MnV₃(PO₄)₆ (No. 1) was studied in r2SCAN+U, where its modulus of rigidity equals 48.7 GPa, its E equals 117 GPa, its Poisson's ratio σ equals 0.21, its ρ_calc equals 3.07 g/cm³, its B equals 66.1 GPa and its universal elastic anisotropy (A_U) equals 0.63.

Rb₂PtNpO₆ (No. 139) was studied in r2SCAN, where its magnetic moment equals 0.1 μ_B/atom.

Within r2SCAN, LaMgCu2Al (I-4m2) is found to have an orbital-resolved DOS at E_F for La 5d (eV⁻¹ per La atom) of 1.57, an orbital-resolved DOS at E_F for La 4f (eV⁻¹ per La atom) of 0.14, an orbital-resolved DOS at E_F for Cu 3d (eV⁻¹ per Cu atom) of 0.14 and an orbital-resolved DOS at E_F for Al 3p (eV⁻¹ per Al atom) of 1.30.

Within r2SCAN+U+rVV10, CsBiMn₂I₈ (No. 148) is found to have a convex hull distance ΔE_hull of 71 meV/atom, a ρ_calc of 4.83 g/cm³ and a heat of formation with spin-orbit effects included of -0.804 eV/atom.

Cs2Zr7CI18 (R-3) was studied in r2SCAN+rVV10, where its electron effective mass for density of states calculations equals 4.9 m_e, its N_c at room temperature equals 2.7e+20 cm⁻³, its gap to the next-higher conduction band equals 0.00 eV, its hole effective mass m_p* equals 4.4 m_e, its m_dh* equals 4.3 m_e and its effective density of states for holes at room temperature equals 2.2e+20 cm⁻³.

Within r2SCAN shifted to the HSE06 gap + SOC, K₂Ca₂BiSb (No. 99) is found to have a static refractive index n(0) of 2.57, a high-frequency dielectric constant ε_∞ of 6.61, an index of refraction at 589 nm of 3.27, a birefringence Δn at long wavelengths of 0.042, a birefringence value (Δn) at λ = 589 nm of 0.056 and a direct-transition absorption onset at α = 1 × 10⁴ cm⁻¹ of 1.70 eV.

Within r2SCAN, Ca₂Ni₃AgSb₄ (No. 115) is found to have a DOS(E_F) (with SOC) of 0.38 per eV per atom.

Within r2SCAN+U, KLiMnO₂ (No. 12) is found to have a mean atoms-in-molecules (AIM) charge on K of 0.80 e, a mean atoms-in-molecules (AIM) charge on Li of 0.88 e, a mean atoms-in-molecules (AIM) charge on Mn of 1.32 e and a mean atoms-in-molecules (AIM) charge on O of -1.50 e.

Within r2SCAN, ScTiIrCu (No. 216) is found to have a per-atom electron population of the occupied Cu(3d) states of 9.7 and a DOS-weighted average of E − E_F over occupied Cu 3d states of -3.44 eV.

PrSbTe (No. 129) was studied in r2SCAN+rVV10, where its g(E_F) equals 0.18 per eV per atom.

Within r2SCAN, PdAl₇ (No. 63) is found to have a main component V_zz of the EFG tensor at Pd of 1.35 ×10²¹ V/m², a Pd-site field-gradient asymmetry parameter of 0.82, an unsigned quadrupole coupling constant (QCC) of Pd of 21.6 MHz and a highest zero-field quadrupole resonance frequency of the Pd nuclei of 5.88 MHz.

Within r2SCAN, HfMoSn (No. 107) is found to have a real permittivity ε′ at 633 nm of 17 and an imaginary part of the dielectric constant at a wavelength of 633 nm of 28.

Sr₂ZnSnN (No. 11) was studied in r2SCAN+rVV10, where its volume-normalized absorption cross section of a small nanosphere in water (400–700 nm) equals 18 μm²/μm³ and its volume-normalized absorption cross section of a small nanosphere in water (700–1350 nm) equals 4.7 μm²/μm³.

Within HSE06, InSb₂Se₄Br (No. 12) is found to have a calculated band gap of 1.6 eV. When InSb2Se4Br (C2/m) is measured, the band gap is 1.35 eV (UV-vis diffuse reflectance).

KMnP₂Se₇ (No. 1) was studied in r2SCAN+rVV10, where its per-atom electron population of the occupied K(3p) states equals 6.0, its DOS-weighted average of E − E_F over occupied K 3p states equals -14.11 eV, its per-atom electron population of the occupied Mn(3d) states equals 5.3, its DOS-weighted average of E − E_F over occupied Mn 3d states equals -3.40 eV, its per-atom electron population of the occupied P(3p) states equals 3.0 and its per-atom electron population of the occupied Se(4p) states equals 4.5.

Rb2PdI3F (Amm2) was studied in r2SCAN, where its electronic band gap at the r2SCAN level without SOC equals 0.85 eV.

Ba3In3Al2 (Cmcm) was studied in r2SCAN, where its mean atoms-in-molecules (AIM) basin volume for Ba equals 31.1 Å^3, its mean atoms-in-molecules (AIM) basin volume for In equals 38.7 Å^3 and its mean atoms-in-molecules (AIM) basin volume for Al equals 27.0 Å^3.

Within r2SCAN+U+rVV10 shifted to the HSE06 gap, RbVBr₃ (No. 165) is found to have an ordinary index n_o at 589 nm (E ⊥ c) of 1.85 and a refractive index along the c axis at 589 nm of 1.89.

Within r2SCAN, LaSbO₂Se (No. 63) is found to have an electron effective mass for density of states calculations of 1.0 m_e, a N_c at room temperature of 2.6e+19 cm⁻³, a gap to the next-higher conduction band of 0.44 eV, a hole effective mass m_p* of 1.2 m_e, a m_dh* of 3.1 m_e and an effective density of states for holes at room temperature of 1.4e+20 cm⁻³.

Within r2SCAN+rVV10, La3SnSb (Cmmm) (remark: metallic, and in good metals electrons carry most of the heat) is found to have a ratio of bulk modulus to shear modulus of 1.80, a longitudinal sound velocity of 3.77 km/s, a speed of sound (transverse waves) of 2.13 km/s, an average speed of sound of 2.37 km/s, a T_D of 220 K and a κ_L,min of 0.43 W/m·K.

LiCr₃O₈ (No. 12) was studied in r2SCAN + SOC, where its magnetocrystalline anisotropy K equals 0.039 MJ/m³ and its magnetocrystalline anisotropy energy equals 0.034 meV per magnetic atom.

Nb6RuAu (Pm-3) was studied in r2SCAN, where its Drude plasma frequency equals 3.04 eV, its rms electron group velocity at E_F equals 3.15 ×10⁵ m/s and its ρλ equals 18.2 ×10⁻¹⁶ Ω m².

Zr2TiRu5B2 (P4/mbm) was studied in r2SCAN, where its g(E_F) equals 0.53 per eV per atom.

Ti₅Pt₃O (No. 193) was studied in r2SCAN, where its Drude plasma frequency equals 2.69 eV, its rms electron group velocity at E_F equals 2.18 ×10⁵ m/s, its ρλ equals 16.4 ×10⁻¹⁶ Ω m², its minimum unscreened plasma frequency equals 2.13 eV, its max. plasma freq. equals 3.55 eV and its ρλ product along the best axis equals 10.1 ×10⁻¹⁶ Ω m².

Within r2SCAN+U shifted to the HSE06 gap, RbCrSnO4 (Pm) is found to have a direct-transition absorption onset at α = 1 × 10⁴ cm⁻¹ of 4.85 eV, a calculated absorption onset energy minus bandgap of 0.67 eV, a direct-transition absorption onset at α = 10 × 10⁴ cm⁻¹ of 5.13 eV, a direct optical absorption coefficient α at λ = 589 nm of 0.00 per μm and a photovoltaic efficiency limit of a 0.5 μm film from direct optical transitions of 0.0 %.

FePS (No. 31) was studied in r2SCAN, where its average imaginary part of the interband relative permittivity (800–2500 nm) equals 11.

SrTaRh₂ (No. 123) was studied in r2SCAN, where its formation energy equals -0.4 eV/atom.

Within r2SCAN+rVV10, Tl₂SrCaCl₆ (No. 146) is found to have an effective hole mass parallel to the ab plane of 5.9 m_e and a hole effective mass along the c axis of 3.2 m_e.

Within r2SCAN, YMgSn (No. 139) is found to have a mean atoms-in-molecules (AIM) basin volume for Y of 18.4 Å^3, a mean atoms-in-molecules (AIM) basin volume for Mg of 10.8 Å^3 and a mean atoms-in-molecules (AIM) basin volume for Sn of 47.3 Å^3.

NdYCl3 (C2/m) was studied in HSE06 (remark: 4f levels left out), where its calculated smallest valence-to-conduction band separation at the same k-point equals 1.20 eV.

Within r2SCAN + SOC, Ra₂PbSe₃ (No. 71) is found to have a SOC-induced valence-band spin splitting of 0.00 meV, a spin-splitting parameter α of the valence band of 0.00 eV Å, a conduction-electron spin splitting of 0.00 meV and a spin-splitting parameter α of the conduction band of 0.00 eV Å.

LiTl₂GaI₄ (No. 10) was studied in r2SCAN+rVV10, where its per-atom electron population of the occupied Tl(6s) states equals 2.0, its DOS-weighted average of E − E_VBM over occupied Tl 6s states equals -5.02 eV, its per-atom electron population of the occupied Tl(6p) states equals 1.0, its per-atom electron population of the occupied Ga(4s) states equals 1.9, its DOS-weighted average of E − E_VBM over occupied Ga 4s states equals -3.79 eV and its per-atom electron population of the occupied Ga(4p) states equals 1.1.